Within B3PW91, NaBaBi in No. 129 is found to have a calculated E_gap of 1.25 eV.

Measurements on AgAl (R-3m) find a volume of 17.18 Å³/atom (diffraction). Within HSE, AgAl in P4/nmm is found to have a volume of 16.8 A^3/atom.

V3B2 in No. 127 was studied in r2SCAN+SOC, where its density of electronic states g(E) within roughly 0.2 eV on either side of the Fermi level equals 0.330 states/eV per atom.

Within GGA-PBEsol, Hf4Si2CN in No. 164 is found to have a lowest optical-branch frequency at the BZ center (negative for an imaginary mode) of 66.47 1/cm, an ab-plane electron-phonon resistivity at 300 K of 15.71 μΩ·cm, a 300 K lattice-scattering resistivity along c of 26.38 μΩ·cm, a λe-ph of 0.467 and an electron mean free path at 300 K of 7.188 nm.

Within PET-OMat-S (machine-learned potential), Sn2GePb5 in No. 156 (remark: without LO-TO splitting) is found to have a highest-frequency Γ mode without LO–TO splitting of 154 1/cm.

SnHf2SiO8 in Cmmm was studied in HSE, where its calculated E_gap equals 3.65 eV.

Within r2SCAN+rVV10, CuPt in No. 123 is found to have a density of electronic states g(E) within roughly 0.2 eV on either side of the Fermi level of 0.932 states/eV per atom and an average electron speed at the Fermi level of 4.000 10⁵ m/s.

SrInGaSe4 in I222 was studied in r²SCAN (remark: doubtful), where its me* equals 0.37 m0.

Within LAK, Ta in Im-3m (+4.5% shear strain between [110] and [001]) (remark: doubtful) is found to have an energy difference ΔE with respect to the unstrained lattice of 10.55 meV per atom.

Sc2TiSiC in No. 123 (on the lattice of Sc2TiGaC) was studied in r²SCAN (remark: doubtful), where its lowest optical-branch frequency at the BZ center (negative for an imaginary mode) equals 109.1 1/cm.

Within r²SCAN, Hg3ZnSeS2Te in No. 8 is found to have a D_calc of 7.129 g/cm^3, a mean nearest-neighbor separation of 2.484 angstrom, a cell parameter a of 8.595 angstrom, a b of 8.462 angstrom, a lattice parameter c of 6.008 angstrom and an angle between the a and c axes of the conventional cell of 90.94 °.

Experimentally, NiSi2 (Fm-3m) has a volume of 13.17 Å³/atom (diffraction). Within vdW-DF2, NiSi2 in Fm-3m is found to have a volume of 14.5 A^3/atom.

Al2GeSe in No. 122 was studied in r²SCAN, where its D_calc equals 3.600 g/cm^3, its mean nearest-neighbor separation equals 2.459 angstrom, its cell parameter a equals 5.723 angstrom, its lattice parameter c equals 11.58 angstrom and its mean distance d_avg of the 4 nearest atoms from the Se site equals 2.550 angstrom.

Within HSE, LiNbS3 in Amm2 is found to have a calculated E_gap of 0.79 eV.

Within GGA-PBEsol, La4S4TeSe in No. 12 is found to have a me* of 0.70 m0.

Within GGA-PBEsol, SrMgGa3 in I-4m2 (remark: without LO-TO splitting) is found to have a highest-frequency Γ mode without LO–TO splitting of 248 1/cm.

Within GGA-PBEsol, AgCu2SbTe4 in No. 121 is found to have a density of electronic states g(E) within roughly 0.2 eV on either side of the Fermi level of 0.277 states/eV per atom.

Within PET-OMAD-S (machine-learned potential), Ta4NbW in No. 12 (-1.6% biaxial strain in the (010) plane) (remark: without LO-TO splitting) is found to have a highest-frequency Γ mode without LO–TO splitting of 202 1/cm.

Sc2SnC in R-3m was studied in GGA-PBEsol, where its formation energy from the elements equals -0.74 eV/atom.

LiYNiSi in No. 216 was studied in MACE-MPA-0 (machine-learned potential) (remark: without LO-TO splitting), where its highest-frequency Γ mode without LO–TO splitting equals 443 1/cm.

InGaPAs in No. 26 was studied in r²SCAN, where its D_calc equals 4.992 g/cm^3, its mean nearest-neighbor separation equals 2.435 angstrom, its cell parameter a equals 4.076 angstrom, its b equals 7.079 angstrom, its lattice parameter c equals 6.697 angstrom and its mean distance d_avg of the 4 nearest atoms from the P site equals 2.458 angstrom.

Ni10SnSb in No. 12 was studied in PET-OMat-S (machine-learned potential), where its volume equals 12.2 A^3/atom.

Within r2SCAN+D3(BJ), Ca3Mg in No. 187 is found to have a density of electronic states g(E) within roughly 0.2 eV on either side of the Fermi level of 1.143 states/eV per atom.

Within r2SCAN+D3(BJ), Sc3Al2GaN6 in No. 156 is found to have a me* of 0.30 m0.